Calculated properties

crystal  space group  system  method  remark  net spin moment [μ_B/atom]  experiment
Fe₃Ta₂Hf  No. 123  cell parameters taken from NbTa₂Fe₃  WC  -  0.31  -
Ni₂Fe₂CoMn  No. 10  cell parameters taken from MnCoPt₂Ni₂  DFT (PBEsol)  -  1.93  -
SnFe  No. 12  FM  DFT (PBEsol)  -  0.85  -
Co2B  I4/mcm  +0.5% uniaxial strain along [110]  optB86b-vdW  -  0.57  unstrained Co2B (I4/mcm): saturation moment per atom 0.507 μB (printed per 3d atom)
Sn₆Ru₅Co  No. 12  -  hybrid DFT (HSE06)  -  0.44  -
MnRb₂Br₄  No. 139  -  DFT-LDA  not the ground state  0.71  -
Co9B2Ge4  I-42m  -  DFT (PBEsol)  -  0.28  -
Pt₂UP₂  No. 129  -  LDA+SOC  -  0.37  -
Ni₃ZnLa₄O₁₀  No. 2  -  DFT (PBEsol)  -  0.14  -
CoNi5  P2/m  -  DFT (PBEsol)  -  0.79  -
Ru₃Ge  No. 225  -  DFT (PBEsol)  -  0.37  -
rhombohedral Cr₂Se₃  No. 148  (0001)-plane biaxial strain: -1%  DFT (r2SCAN)  -  1.20  -
Dy2CuGa  P4/mmm  -2.25% uniaxial strain along [001]  hybrid DFT (HSE06)  not the ground state  2.60  -
CeRuCo  Imma  -  DFT (PBEsol)  -  0.21  -
CrHfCN  No. 156  -  OFR2  not the ground state  0.27  -
Mn₂Pd₃Fe₃  No. 47  (001)-plane biaxial strain: +1.6%  mBEEF  not the ground state  2.30  -
UCaSi₄  No. 8  -  EV93  not the ground state  0.40  -
Fe₆BGe₂  No. 189  -  hybrid DFT (HSE06)  -  1.79  -
Co₃Mn₂Si  No. 65  under biaxial strain of +3% in the (001) plane, other dimensions fixed  DFT (PBEsol)  -  1.51  -
MnCo₃  No. 187  cell parameters taken from Co₃Pt  DFT (PBEsol)  -  1.97  unstrained Co0.75Mn0.25 (alloy, Fm-3m): saturation moment per atom 0.5 μB (magnetisation)
Cu₅AgNi₂  No. 12  uniaxial strain ∥ [001]: +3%, transverse dimensions constant  hybrid DFT (HSE06)  -  0.19  -
Mn₃Ge  No. 221  -  DFT (r2SCAN)  -  2.30  Mn3Ge (D0_22, I4/mmm): saturation moment per atom 0.23 μB (298 K, composition Mn3.4Ge)
PtFe₃  No. 223  spin-parallel state  hybrid DFT (HSE06)  -  2.40  PtFe3 (Cu3Au (L1_2) type, ordered, Pm-3m): saturation moment per atom 2.2 μB (extrapolated to 0 K, magnetization)
TiMnPdCd  Pmmm  +1.5% biaxial strain in the (010) plane  optB88-vdW  doubtful  0.28  -
LaRh2O6  P-31m  +1.2% biaxial strain in the (10-10) plane  DFT (r2SCAN)  -  0.33  -
InMn₂CuS₄  No. 121  -  DFT-LDA  -  0.00  -
FeNi4Zn3  P4/mmm  -  DFT (PBEsol)  -  0.41  -
Ni₅Ba₆O₁₅  No. 155  (10-10)-plane biaxial strain: +2%  hybrid DFT (HSE06)  -  0.08  -
RhCo₄  No. 87  pressure: 8 GPa  DFT (PBEsol)  -  1.42  -
MnNi10  C2/m  -  DFT (PBEsol)  -  0.83  -
AuUSb₂  No. 129  under biaxial strain of +3% in the (001) plane, other dimensions fixed  SOGGA  -  0.00  unstrained AuUSb2 (P4/nmm): saturation moment per atom 0.2 μB (1.9 K, spontaneous magnetization)
C₈H₁₂Cl₄N₄O₂V₂  No. 2  pressure: 0.5 GPa  optB88-vdW+U  -  0.06  -